Computed values

At the r2SCAN level, Cd2OTe [I-42d] (remark: without LO-TO splitting) shows a highest Γ-point phonon frequency of 413 cm-1. When unstrained BN (zinc blende, F-43m) is measured, the highest zone-centre phonon is 1055 cm⁻¹ (UV Raman). According to non-SCC DFTB (tight binding), zincblende BN (under +2.25% shear between [110] and [001]) (remark: without LO-TO splitting) has a highest Γ-point phonon frequency of 925 cm-1. At the HSE06 level, CaZnGa2Al [I-4m2] ((001) plane strained biaxially by +3%, remaining dimensions unchanged) (remark: without LO-TO splitting) shows a highest Γ-point phonon frequency of 255 cm-1. At the PET-OMat-S+D3(BJ) (machine-learned potential) level, In3AlS6 [Cm] (remark: without LO-TO splitting) shows a highest Γ-point phonon frequency of 535 cm-1. At the PBEsol level, BaLaMnO4 [I4mm] (remark: without LO-TO splitting) shows a highest Γ-point phonon frequency of 548 cm-1. Experiment gives NiMoO4 (P2/c) a highest zone-centre phonon of 852 cm⁻¹ (polycrystal, 295 K, Raman spectroscopy). At the PBEsol level, wolframite-type NiMoO4 [P2/c] (remark: not the ground state; without LO-TO splitting) shows a highest Γ-point phonon frequency of 786 cm-1. At the HSE06+D3(BJ) level, GdHBr2 [P63/mmc] (remark: without LO-TO splitting) shows a highest Γ-point phonon frequency of 1164 cm-1. According to PBEsol, ordered InGa0.5Al0.5Sb0.5As2.5 [Cm] (+4.5% strain along the [001] axis, no transverse cell relaxation) (remark: without LO-TO splitting) has a highest Γ-point phonon frequency of 324 cm-1. According to PBEsol, ordered In0.6Ga0.2Al0.2N [R3m] (remark: without LO-TO splitting) has a highest Γ-point phonon frequency of 759 cm-1. At the PBEsol level, Cs2SnCl2I2 [I4/mmm] (remark: without LO-TO splitting) shows a highest Γ-point phonon frequency of 111 cm-1. According to r2SCAN, PbCd2S3 [Imm2] (remark: without LO-TO splitting) has a highest Γ-point phonon frequency of 286 cm-1. Experimentally, unstrained SnO2 (rutile, P42/mnm) has a highest zone-centre phonon of 779.5 cm⁻¹ (powder, 80 K, Raman spectroscopy). At the r2SCAN level, rutile SnO2 ((110) plane strained biaxially by +2.4%) (remark: without LO-TO splitting) shows a highest Γ-point phonon frequency of 731 cm-1. According to PET-MAD-S 1.6 (machine-learned potential), MoN2 [P-6m2] ((0001) plane strained biaxially by -3%, remaining dimensions unchanged) (remark: without LO-TO splitting) has a highest Γ-point phonon frequency of 1553 cm-1. According to PBEsol, InGaAlN3 [P63mc] (remark: without LO-TO splitting) has a highest Γ-point phonon frequency of 772 cm-1. According to PBEsol, BaIrCl6 [R-3m] (remark: without LO-TO splitting) has a highest Γ-point phonon frequency of 365 cm-1. According to r2SCAN+rVV10, ordered Sn0.5Ge0.5Se0.75Te0.25 [Pm] (ε_[010] = +3%, uniaxial) (remark: without LO-TO splitting) has a highest Γ-point phonon frequency of 210 cm-1.